Computed values

With r2SCAN, we obtain for CdZn5S3Se3 in Cm a theoretical maximum gap around the Fermi energy of 1.964 eV and a theoretical E_gap (HOMO-LUMO) of 1.964 eV.
Calculations on cubic Hf3N4 in I-43d with LDA yield a theoretical maximum gap around the Fermi energy of 0.871 eV and a theoretical E_gap (HOMO-LUMO) of 0.871 eV. In the lab, it shows a band gap of 1.8 eV (cubic (c-Hf3N4)).
Calculations on Pb substituting for Si (site 5 of 8) in Si8Ge3Sn5 in P1 (1 in 16) with B1WC yield a theoretical maximum gap around the Fermi energy of 0.667 eV and a theoretical E_gap (HOMO-LUMO) of 0.667 eV.
Calculations on the In_Al defect in Al2Te5 in C2/m, no. 12 (1 out of 10) with rVV10 yield a theoretical maximum gap around the Fermi energy of 0.784 eV and a theoretical E_gap (HOMO-LUMO) of 0.784 eV.
Calculations on a neutral Ge vacancy (next to 1 Ge and 3 Si) in SiGe in Amm2 (under +1.5% of biaxial strain in the (10-10) plane, 32-atom cell) with GW (G0W0@PBEsol) (remark: doubtful: the cell, or its vacuum, may be too small for this result) yield a theoretical maximum gap around the Fermi energy of 0.759 eV and a theoretical E_gap (HOMO-LUMO) of 0.759 eV. As measured, Si0.5Ge0.5 (alloy, amorphous) has an optical gap of 1.43 eV (film, hydrogenated a-Si,Ge:H, about 50 at.% Ge, magnetron sputtered, Tauc plot).
Calculations on epsilon-indium(III) sulfide with SCAN+rVV10 yield a theoretical maximum gap around the Fermi energy of 0.919 eV and a theoretical E_gap (HOMO-LUMO) of 0.919 eV. Experimentally, In2S3 (I41/amd) has a band gap of 2.12 eV (powder, optical characterisation).
Calculations on Pb substituting for Ge in GeS in P21/m (12.5% Pb) with rVV10 yield a theoretical maximum gap around the Fermi energy of 0.822 eV and a theoretical E_gap (HOMO-LUMO) of 0.822 eV. When undoped GeS (orthorhombic) is measured, the band gap is 1.6 eV (indirect).
Calculations on zirconium dioxide in Pca21, no. 29 with r2SCAN yield a theoretical maximum gap around the Fermi energy of 4.402 eV and a theoretical E_gap (HOMO-LUMO) of 4.402 eV. In the lab, ZrO2 (P21/c) shows a band gap of 5.5 eV.
With HSE06, we obtain for a neutral Li vacancy in CsLiI2 in P4/nmm (64-atom cell) a theoretical maximum gap around the Fermi energy of 4.489 eV and a theoretical E_gap (HOMO-LUMO) of 0.000 eV.
Calculations on the Al_Ga^0 defect (site 4 of 4) in InGa4AlP6 in Pmm2, no. 25 (24-atom supercell) with PBEsol yield a theoretical maximum gap around the Fermi energy of 1.344 eV and a theoretical E_gap (HOMO-LUMO) of 1.344 eV.
Calculations on the V_O^0 defect (site 2 of 2) in LuGe2TaO8 in I-4, no. 82 (24-atom supercell) with HSE06 yield a theoretical maximum gap around the Fermi energy of 3.426 eV and a theoretical E_gap (HOMO-LUMO) of 3.426 eV.
Calculations on the V_O^0 defect (site 1 of 3) in HfSi2O6 in C2/c, no. 15 (36-atom supercell) with PBEsol yield a theoretical maximum gap around the Fermi energy of 3.429 eV and a theoretical E_gap (HOMO-LUMO) of 3.429 eV.